| formula | space group | case | method | remark | result | experiment |
|---|---|---|---|---|---|---|
| wurtzite ZnTe | P63mc | - | GW (G0W0 from PBE) | - | theoretical band gap 1.95 eV | ZnTe (P63mc): band gap = 2.3 eV (nanostructure, micro-photoluminescence of single nanowires at room temperature) |
| W3Re | P4/mmm | - | PBEsol | - | lowest optical phonon at the zone centre (negative if imaginary) 100.3 cm⁻¹ | - |
| wurtzite cadmium sulphide | P6_3mc, No. 186 | - | optB88-vdW | - | bulk modulus 58 GPa | bulk modulus = 62.7 GPa (wurtzite) |
| HgFeAl4Se8 | F-43m | - | r2SCAN | doubtful: it includes the strain energy of another functional's geometry | energy of formation -0.76 eV/atom | - |
| monoclinic Ag3Cu3AlSn | Pm, No. 6 | under biaxial strain of +3.6% in the (001) plane | r2SCAN+D3(BJ) | - | density of states within about 0.2 eV of the Fermi level 0.276 states/eV per atom | - |
| hcp yttrium | - | - | PBEsol | - | resistivity times mean free path, ρλ (in the basal plane) 13.87 10⁻¹⁶ Ω m²; resistivity times mean free path, ρλ (along c) 6.198 10⁻¹⁶ Ω m² | - |
| rhombohedral Cu2MgSi2O6 | R-3, No. 148 | - | MACE-MPA-0 (machine-learned potential) | - | elastic constant C44 1.83 GPa; Poisson's ratio (Hill average) 0.348 | - |
| CsAu3Se2 | P-3m1 | - | MACE-MPA-0 (machine-learned potential) | - | shear modulus (Hill average) 3.05 GPa; Young's modulus (Hill average) 8.02 GPa; elastic constant C11 15.44 GPa; elastic constant C12 8.30 GPa; elastic constant C13 5.76 GPa; elastic constant C33 5.86 GPa | - |
| zirconium nitride bromide | - | 2D form, in-plane εxx = εyy = +2% | optB88-vdW | - | ionization energy 6.66 eV | - |
| monoclinic rubidium fluorosulfite | P2_1/m, No. 11 | under biaxial strain of +2% in the (001) plane | PBEsol | doubtful | hole mass (harmonic mean over directions) 4.445 m_e | - |
| HfTiO4 | P21212 | -3% biaxial strain in the (001) plane | PET-OMat-S (machine-learned potential) | - | energy relative to the unstrained cell 21.13 meV/atom; mean in-plane stress, positive in tension -9.821 GPa | - |
| rhombohedral PbCdSeTe | R3m, No. 160 | -3% [11-20] uniaxial strain | HSE06 | - | theoretical smallest direct gap 1.384 eV | - |